First-principles data

Task: estimate the r2SCAN meta-GGA result for Mn7CuO8 (space group P4/mmm) (remark: not the ground state).
Answer: polycrystalline shear wave velocity 2.929 km/s and Debye temperature (elastic) 445.4 K

Task: estimate the HSE06 hybrid DFT result for ILi₆O₅P (space group F-43m) (biaxial ε∥ = +3%, (001) plane).
Answer: average volume per atom 12 Å^3/atom

Q: What does HSE03 give for CeSn (space group I4₁/amd) (remark: doubtful: the run may have ended in a false, metastable or unconverged electronic or spin state)?
A: The average volume per atom is 29 Å^3/atom.

Task: estimate the r2SCAN meta-GGA result for AsGaInP (space group Pmm2).
Answer: reciprocal of the direction-averaged inverse hole effective mass 0.136 m₀

Task: estimate the HSE06 hybrid DFT result for Sr2BiTaO6 (space group Fm-3m) (remark: doubtful: it includes the strain energy of another functional's geometry).
Answer: ΔEf -2.5 eV per atom

Task: estimate the PBEsol+SOC result for B₂GeNp (space group R-3m).
Answer: DOS within ~0.4 eV of EF 1.367 states/eV per atom, largest on-site spin moment 2.997 μB and largest magnitude of the atomic orbital moment μL 3.135 μB

Task: estimate the PET-MAD-S 1.6 (machine-learned potential) result for AuPd₂Tl (space group P4₂/mmc) (remark: doubtful: it relaxed to a cell whose proportions differ from the given one's by over 8%).
Answer: modulus of rigidity (Hill average) 17.34 GPa, Hill-averaged Young's modulus 49.65 GPa, highest zone-center phonon frequency of the computed cell 158.3 1/cm, relative energy vs. Fm-3m ordering 55.29 meV per atom and Poisson's ratio (Hill) 0.431

Task: estimate the HSE06+D3 result for C2MgN2Se2 (space group P21/c) (at 4.5 GPa).
Answer: average volume per atom 16 Å^3/atom

Q: What does r2SCAN meta-GGA give for CrPd₁₂Zn₃ (space group P4/mmm)?
A: The magnetic moment per atom is 0.2 μB per atom.

Task: estimate the SevenNet-0 (machine-learned potential) result for Gd4PdO7 (space group C2/m).
Answer: bulk modulus 121 GPa

Task: estimate the r2SCAN meta-GGA result for AuPt₃Zn₄ (space group P4/mmm) (+1.5% [100] uniaxial strain, lateral dimensions fixed).
Answer: theoretical band gap 0.0 eV

Task: estimate the DFT (PBEsol) result for magnesium oxide (MgO).
Answer: average volume per atom 9 Å^3/atom
As measured, it has a volume of 9.34 Å³/atom (296 K, diffraction).